Calculated properties

Crystal	Space group	System	Theory	Remark	Theoretical band gap E_g [eV]	experiment
trigonal F6 Li1 Sr1 Zn1	No. 149	-0.75% biaxial strain parallel to (0001)	HSE	-	0.00	-
tetragonal gallium niobate	No. 82	-	LDA	-	4.93	-
B19 nitinol	-	-	HISS	-	0.00	TiNi (phase not stated): band gap 0 eV (metallic, no gap)
Sc2N	P63mc	-	r²SCAN+rVV10	-	0.00	-
monoclinic Se2 Sr1	No. 15	-	HSE	-	1.49	-
hexagonal Cs1 Nb1 S2	No. 187	-	r²SCAN	-	0.27	-
Mg2AgInSe4	I-42m	at 1 GPa	HSE	-	2.25	-
Mg3ZnO4	Cmmm	at 8 GPa	LDA	-	3.74	-
triclinic Ag2 As1 O6 Ta1	No. 2	using the Ag2VAsO6 cell parameters	GGA-PBEsol	-	1.33	-
monoclinic In1 O7 Si2 Y1	No. 5	-	LDA	-	3.60	-
tetragonal Ag2 Mg1 Se4 Si1	No. 121	-	r²SCAN	-	1.24	-
monoclinic C1 O1 Y1	No. 12	-	PBEsol+SOC	-	3.00	-
tetragonal Cu1 Ga1 Zr4	No. 97	-	TM	-	0.00	-
Y4AlGaSi4	C2/m	-	r²SCAN-L	-	0.00	-
trigonal Al1 In2 Sb3	No. 156	-	WC	-	0.00	-
monoclinic C1 Cl1 O2 Pb1	No. 12	-	vdW-DF-C09	-	2.60	-
monoclinic Al1 Ga1 O2 S2 Zn1	No. 5	+1% biaxial strain parallel to (001)	r²SCAN	-	1.88	-
tetragonal C1 Si7	No. 115	-	HSE	doubtful	0.31	-
tetragonal Ba1 N2 Ti1	No. 129	-	sX-LDA	-	1.50	-
orthorhombic Al4 Ga1 P3 Se3	No. 25	-	r²SCAN+D3(BJ)-ATM	-	1.34	-
trigonal Pt2 S2 Se4 Ti1	No. 156	-	r²SCAN+rVV10	doubtful: the gap is so narrow that the bands may be crossed or inverted	0.08	-
NbAs2	C2/m	+3% biaxial strain in the (100) plane	HISS+SOC	-	0.00	unstrained NbAs2 (C2/m): band gap 0 eV (a metal, no gap)
B2NP	P3m1	+1.5% biaxial strain in the (11-20) plane	HSE	-	1.18	-
Ba2Sr2P2O	I4/mmm	+1% biaxial strain in the (001) plane	mTASK	-	2.13	-
orthorhombic Cd2 Ir3 Mg1 Ru3 Ti3	No. 44	-	GGA-PBEsol	-	0.00	-
monoclinic C3 Ge5	No. 8	+1% biaxial strain parallel to (001)	HSE	-	0.00	-
ruthenium	-	uniaxial strain ε = +1.5% along [0001]	HSE	-	0.00	unstrained Ru (hexagonal, P63/mmc): band gap 0 eV (a metal, no gap)
rock-salt lead selenide	-	under 6 GPa pressure	rVV10	doubtful: the gap is so narrow that the bands may be crossed or inverted	0.07	PbSe (halite, Fm-3m) at ambient pressure: band gap 0.26 eV (298 K)
rhombohedral barium titanate	-	uniaxial strain ε = +1.5% along [11-20]	GLLB-SC	-	4.24	unstrained BaTiO3 (P4mm): band gap 3.3 eV
AsBi3P2	Cm	-	r²SCAN+D3(BJ)	-	0.37	-
tetragonal Ba2 H2 Se1	No. 139	+1% biaxial strain parallel to (100)	TASK	-	3.44	-
trigonal ordered ZnS0.5Te0.5	No. 156	-	GGA-PBEsol	-	0.22	ZnS0.5Te0.5 (alloy): band gap 2.36 eV